First-principles data

## wolframite-type ScTaO<sub>4</sub> (001) surface, 10.3 Å film
GGA-PBE results
ionization energy: 6.7 eV

## Sn<sub>3</sub>Ge<sub>5</sub>Si<sub>4</sub> (space group P3m1, No. 156), V<sub>Ge</sub> (q = 0) (site 5 of 5), 36-atom cell, from the pure elements
PET-OMat-S (machine-learned potential) results
defect formation enthalpy ΔH<sub>f</sub>: 0.8 eV

## AgCuF<sub>4</sub> (001) surface (space group P2<sub>1</sub>/c, No. 14), 8.0 Å film
LDA results
mean distance to the closest neighbouring atom: 1.871 Å
geometric slab thickness excluding atomic radii: 6.805 Å
minimum interatomic distance: 1.816 Å

## In<sub>3</sub>Al<sub>2</sub>P<sub>3</sub>As<sub>2</sub> (space group R3m, No. 160)
r2SCAN+D4 results
hole effective mass (harmonic mean over directions): 0.206 mₑ

## LiAgCl2 (space group P3m1), neutral Cl vacancy (next to 3 Ag and 1 Li), 36-atom cell
GGA-PBE results
remark: doubtful: the moment doesn't fit the electron count, so bands are partly filled on this k-mesh
total spin magnetic moment of the cell: 0.748 μ_B
maximum local spin moment: 0.086 μ_B

## Sn2S3Se (space group P3m1), N substituting for S (site 6 of 6), 1 in 18
PBE0 results
calculated ε(lowest unoccupied) − ε(highest occupied): 1.815 eV
maximum local spin moment: 0.602 μ_B

## Hf<sub>3</sub>NbN<sub>4</sub> (100) surface (space group C2/m, No. 12), 10.4 Å film
GGA-PBE results
surface energy per unit area: 2.5 J m⁻²

## PtSeTe (space group P3m1, No. 156), nanosheet, 1 layer
MACE-MPA-0 (machine-learned potential) results
remark: doubtful: it includes the strain energy of another functional's geometry
enthalpy of formation: -0.4 eV/atom

## CuSnO<sub>2</sub> (space group P4mm, No. 99), nanosheet, 1 layer
LDA results
cleaving energy: 0.3 J m⁻²

## TaC (space group Immm, No. 71)
GGA-PBEsol results
electronic DOS in a window of about ±0.4 eV centered on the Fermi energy: 0.311 states/eV per atom
direction-averaged ω<sub>p</sub>: 8.315 eV
directionally averaged resistivity–mean free path product: 6.912 10⁻¹⁶ Ω m²
measured: TaC (Fm-3m): plasma energy 7.9 eV (fit to optical phase data)

## Si<sub>2</sub>C (001) surface (space group Fd-3m, No. 227), 4.0 Å film
GGA-PBEsol results
E<sub>vac</sub> − E<sub>F</sub>: 4.2 eV

## K<sub>4</sub>NaCl<sub>5</sub> (space group I4/m, No. 87), V<sub>K</sub> (q = 0), 30-atom cell
GGA-PBEsol results
total spin magnetic moment of the cell: 0.987 μ_B
maximum local spin moment: 0.074 μ_B

## Ge<sub>3</sub>C (space group P-4m2, No. 115)
GGA-PBE results
electronic DOS in a window of about ±0.4 eV centered on the Fermi energy: 0.127 states/eV per atom
enthalpy of mixing ΔH<sub>mix</sub> with respect to pure Fd-3m carbon and Fd-3m germanium: 550.1 meV/atom

## Zr<sub>4</sub>CuHg (space group P4/mmm, No. 123)
SevenNet-l3i5 (machine-learned potential) results
elastic stiffness constant C<sub>44</sub>: 43.07 GPa

## SnSb<sub>2</sub>Te<sub>4</sub> (space group R-3m, No. 166), nanosheet, 2 layers
GGA-PBE results
ionization energy: 4.7 eV

## AuCuSn2 (space group P-3m1), (10-10) surface, 3.7 Å film
GGA-PBEsol results
mean distance to the closest neighbouring atom: 2.612 Å
geometric slab thickness excluding atomic radii: 1.886 Å
minimum interatomic distance: 2.610 Å

## MgZnO<sub>2</sub> (space group C2/m, No. 12), P<sub>O</sub> (next to 3 Mg and 3 Zn), 1 in 16
LDA results
total spin magnetic moment of the cell: 1 μ_B
maximum local spin moment: 0.460 μ_B

## WMo<sub>3</sub>S<sub>6</sub>Se<sub>2</sub> (space group Pmm2, No. 25), Bi<sub>Se</sub>, 1 in 4
GGA-PBE results
remark: doubtful: it includes the strain energy of another functional's geometry
substitution energy E<sub>sub</sub>: 2.1 eV

## Nb<sub>3</sub>Te<sub>4</sub> (0001) surface (space group P6<sub>3</sub>/m, No. 176), 9.1 Å film
PET-OMAD-S (machine-learned potential) results
surface energy per unit area: 0.9 J m⁻²

## Ge<sub>3</sub>Si<sub>3</sub>N<sub>8</sub> (space group P-6, No. 174), Si<sub>Ge</sub> (q = 0), 28-atom cell, from the pure elements
GGA-PBE results
remark: doubtful: it includes the strain energy of another functional's geometry
defect formation enthalpy ΔH<sub>f</sub>: -2.7 eV

## Hf<sub>2</sub>Te<sub>3</sub>S<sub>3</sub> (space group Pm, No. 6), nanosheet, 2 layers
PBE+D3(BJ) results
mean distance to the closest neighbouring atom: 2.615 Å
distance between the outermost atomic planes: 16.37 Å
average spacing between neighboring layers: 9.586 Å

## MgCdHgTe<sub>3</sub> (space group P3m1, No. 156), Sb<sub>Te</sub> (next to 4 Mg), 1 in 24
PBE+D3 results
remark: doubtful: the moment doesn't fit the electron count, so bands are partly filled on this k-mesh
calculated max. energy gap near E<sub>F</sub>: 0.305 eV
calculated ε(lowest unoccupied) − ε(highest occupied): 0.000 eV

## AgGaTe2 (space group I-42d), Al substituting for Ga, 1 in 8
GGA-PBEsol results
substitution energy E<sub>sub</sub>: -0.3 eV

## smithsonite (ZnCO<sub>3</sub>) (space group R-3c, No. 167), V<sub>Zn</sub> (q = 0), 40-atom cell, from the pure elements
GGA-PBEsol results
defect formation enthalpy ΔH<sub>f</sub>: 5.4 eV

## Ba<sub>2</sub>Ag<sub>4</sub>HfZrO<sub>8</sub> (space group P-1, No. 2)
GGA-PBEsol results
enthalpy of formation: -2.0 eV/atom

## CoFe (010) surface (space group Cmmm, No. 65), 11.9 Å film
GGA-PBE results
electronic DOS in a window of about ±0.2 eV centered on the Fermi energy: 0.932 states/eV per atom
spin polarisation of the electronic states near the Fermi level: -59.64 %
maximum local spin moment: 2.808 μ_B

## thortveitite-type In<sub>2</sub>Si<sub>2</sub>O<sub>7</sub> (110) surface, 10.5 Å film
HSE06@PBE results
calculated lowest direct band-gap energy E<sub>dir</sub>: 4.104 eV

## Sn<sub>3</sub>Ge<sub>3</sub>Se<sub>3</sub>TeS<sub>2</sub> (space group Amm2, No. 38)
PET-OMAD-S (machine-learned potential) results
remark: doubtful: the cell and its end members may not have kept one structure
SnGeSeTe–SnGeSeS mixing energy (Amm2 endmembers as reference): 6.906 meV/atom

## BiIn<sub>2</sub>SbTe<sub>6</sub>, In<sub>Te</sub> (q = 0) (next to 2 Bi and 1 In) in a sheet, 20-atom cell
GGA-PBE results
remark: doubtful
E<sub>vac</sub> − E<sub>F</sub>: 4.2 eV

## Hg<sub>3</sub>Zn<sub>3</sub>Se<sub>5</sub>Te (space group P3m1, No. 156), Se<sub>Hg</sub> (q = 0) (next to 4 Se), 36-atom cell
GGA-PBEsol results
mean radial shift ⟨Δr⟩ of the defect's first neighbours (negative if inward): -0.006 Å
largest displacement magnitude among host-lattice atoms: 1.022 Å

## MoOS (space group P4/nmm)
PBE+D3(BJ) results
a-axis lattice constant: 3.220 Å
c: 7.792 Å
volumetric mass density: 5.921 g cm⁻³
mean distance to the closest neighbouring atom: 2.249 Å
average spacing between neighboring layers: 7.792 Å

## InS (space group P6<sub>3</sub>/mmc, No. 194), nanosheet, 1 layer
HSE06@PBE results
calculated lowest direct band-gap energy E<sub>dir</sub>: 2.714 eV
measured: bulk InS (β, orthorhombic): smallest direct gap 2.58 eV